Simulation summary

* tetragonal perovskite BaTiO3, -2.4% equibiaxial strain in (110), other strain components zero: HSE06 calculated Eg (direct) 3.524 eV [observed: unstrained BaTiO3 (tetragonal, P4mm): smallest direct gap 3.05 eV (single crystal, 298 K, from k^2 extrapolation, optical absorption edge)]
* chalcopyrite CdGeP2 in I-42d: r²SCAN+SOC calculated Eg (direct) 1.244 eV [observed: band gap 1.7 eV (single crystal, absorption edge and electroreflectance)]
* LiHfIrGe in F-43m, lattice parameters set to LiHfIrSi values: DD-r²SCANH calculated Eg (direct) 2.519 eV
* LiBaOH in P4/nmm: HSE06 calculated Eg (direct) 3.319 eV
* LiLuS2 in I41/amd: B1WC calculated Eg (direct) 2.939 eV
* Cs4ZnP2 in R-3m, ε_biax = +1.6% in the (0001) plane: r2SCAN calculated Eg (direct) 1.382 eV
* Ga2AlP2Sb in I-4m2, at 4.5 gigapascals: HSEsol calculated Eg (direct) 1.285 eV
* AlGeTe3 in P-31m: optB86b-vdW calculated Eg (direct) 0.991 eV
* CaCdHf2O6 in Imm2: HSE06 calculated Eg (direct) 4.521 eV, direction-averaged hole mass mh (harmonic mean) 1.639 m₀
* AuIrS2 in R-3m, -2% strain applied along the [0001] axis: LDA calculated Eg (direct) 1.409 eV
* Sr2Y2LiAgSe6 in Amm2: HSE06 calculated Eg (direct) 2.511 eV
* PbZrO3 in P21/m, at 16 gigapascals: HSE06 calculated Eg (direct) 3.936 eV
* CsNaLa2O4 in P-6m2: PBEsol calculated Eg (direct) 3.152 eV
* NaZnSeH in R-3m, +1.5% biaxial strain in the (11-20) plane: PBEsol calculated Eg (direct) 2.030 eV
* Pb2HfOS3 in Immm, lattice parameters set to Ba2HfOS3 values: DD-r²SCANH calculated Eg (direct) 2.130 eV
* Cu3As in Pm-3m: HSE06 calculated Eg (direct) 1.716 eV